Simulation summary

[DFT-PBEsol] TaNb5N6 (space group P-6): formation enthalpy = -1.37 eV/atom
[MACE-MPA-0 (machine-learned potential)] LiAlH4 (space group P-43m), +0.75% biaxial strain in the (110) plane: atomic volume = 11.6 A^3/atom; vs experimental value: unstrained LiAlH4 (P21/c): volume 11.47 Å³/atom (diffraction)
[RPBE] PtSSe, two-dimensional crystal (remark: without LO-TO splitting): top zone-centre optical mode = 306 cm^-1
[PET-MAD-S 1.6+D3(BJ) (machine-learned potential)] Ba2Cd2BiAsF2 (space group P4mm), (001) in-plane biaxial strain of -1%: E_strain = 1.069 meV atom⁻¹, ⟨σ_∥⟩ (tension positive) = -0.724 GPa
[DFT-PBEsol] Ti3Cr2N5 (space group C2/m), (010) plane strained biaxially by +1.6%, remaining dimensions unchanged: nearest-neighbor distance averaged over all atoms = 2.073 Å, distance from titanium to the closest atom in its first coordination shell = 2.064 Å, distance from Ti to its farthest first-shell neighbor = 2.175 Å
[PET-OMat-S (machine-learned potential)] NiAuSi4 (space group P4/mmm), at 6 GPa: atomic volume = 15.2 A^3/atom
[DFT-PBEsol] zinc-blende CdTe: B_0 = 42 GPa; vs experimental value: bulk modulus 42.4 GPa (zincblende)
[DFT-r2SCAN] Sc4InBN6 (space group P3m1): conduction-band effective mass = 0.32 mₑ
[LAK] rock-salt InN (space group Fm-3m): B_0 = 171 GPa; vs experimental value: bulk modulus 170 GPa (rocksalt)
[DFT-r2SCAN] TaGe (space group F-43m): mean density of states in a window of roughly ±0.2 eV centred on E_F = 0.685 states/eV per atom, Fermi velocity averaged over the Fermi surface = 4.365 10⁵ m/s, elastic modulus C11 = 111.2 GPa, elastic modulus C12 = 90.13 GPa, elastic modulus C44 = -8.75 GPa
[MACE-MPA-0 (machine-learned potential)] ZrN (space group P63/mmc): atomic volume = 12.3 A^3/atom; vs experimental value: ZrN (Fm-3m): volume 11.99 Å³/atom (diffraction)
[PET-OMat-S+D3(BJ) (machine-learned potential)] SiSe2 (space group P3121), (0001) in-plane biaxial strain of +1%: lowest zone-center optical phonon frequency (negative if imaginary) = 38.32 cm^-1
[DFT-HSE06] 18R-ZnS, initialized in form 1 of R3m: computed lowest direct band-gap energy E_dir = 3.267 eV; vs experimental value: ZnS (zinc-blende, F-43m): band gap 3.67 eV (298 K, direct, optical absorption)
[DFT (LDA)] CsCl-type CoFe, under 6 GPa: mean density of states in a window of roughly ±0.2 eV centred on E_F = 0.908 states/eV per atom, spin polarisation near the Fermi level = -67.04 %, maximum local spin moment = 2.507 μB; vs experimental value: CoFe (Pm-3m) at ambient pressure: ordered moment 2.9 μB (for Fe, ordered alloy, neutron diffraction and magnetometer)
[DFT (LDA)] ZrMoCN (space group P3m1), +3.38% shear strain between [11-20] and [1-100]: mean density of states in a window of roughly ±0.2 eV centred on E_F = 0.736 states/eV per atom, Fermi velocity averaged over the Fermi surface = 3.050 10⁵ m/s
[DFT-r2SCAN] Ba3ZrSn2O9 (space group P4/mmm) (remark: doubtful: it includes the strain energy of another functional's geometry): formation enthalpy = -2.85 eV/atom